DFT results

Within r2SCAN, kagome LuMn6Sn6 (P6/mmm) (spins ferromagnetic) is found to have a N(E) within ~0.4 eV of EF of 0.678 states/eV per atom, a spin polarization around the Fermi energy of -35.19 % and a maximum spin magnetic moment on a single atom of 3.210 Bohr magnetons. In experiments on LuMn6Sn6 (P6/mmm), the ordered moment is 2.15 μB (for Mn, 2 K, neutron diffraction). Within PBEsol, FeLi₂P₂S₆ (P312) (+1.5% biaxial strain in the (0001) plane) is found to have a volume per atom of 18 Å3/atom. α-MgCl2 (R-3m) was studied in rev-vdW-DF2, where its crystal density equals 2.379 g/cm^3, its average nearest-neighbor distance ⟨dNN⟩ equals 2.506 Å, its unit-cell parameter a equals 3.631 Å, its unit-cell parameter c equals 17.46 Å and its average Mg-site bond length (6 nearest neighbors) equals 2.506 Å. Measurements on it find a density of 2.32 g/cm³ (rhombohedral) and a = 3.632, c = 17.795 Å (chloromagnesite, 298 K, X-ray diffraction). SrPdO2 (P4/mmm) was studied in PBE, where its bulk modulus B0 equals 105 GPa. Y₂PF₃ (Cmmm) was studied in GW (G0W0 from PBE), where its calculated direct band gap equals 2.585 eV. chalcopyrite CdGeAs₂ (+1.5% biaxial strain in the (001) plane, other dimensions held) was studied in r2SCAN, where its E(ε) − E(0) equals 4.500 meV/atom and its average of the two in-plane principal stresses (tension taken as positive) equals 1.906 GPa. HfTiV2Si4 (Pm) was studied in PET-OMat-S (machine-learned potential), where its frequency of the lowest Γ-point optical mode (negative values denote imaginary frequencies) equals 135.3 cm-1. Within LDA, MoSSe (P-6m2) (remark: doubtful) is found to have a me* of 0.62 m_e.